Calculated properties

- barium copper oxide (Ba2CuO3) [#71]: r2SCAN+rVV10 maximum atomic magnetic moment μ_max 0.41 μ_B, spontaneous magnetization 0.00 T, energy of the lowest non-ferromagnetic order relative to the ferromagnetic state -50 meV per magnetic atom
- UFe4Al8 [I4/mmm]: r2SCAN (remark: the magnetic order is undecided) maximum atomic magnetic moment μ_max 2.22 μ_B, spontaneous magnetization 0.13 T, magnitude of the spin polarisation P at the Fermi energy 9 %, energy of the lowest non-ferromagnetic order relative to the ferromagnetic state -28 meV per magnetic atom; vs experimental value: ordered moment = 1.08 μB (for Fe, the antiferromagnetic component of a canted Fe moment, at 4.2 K, by neutron diffraction, on a single crystal)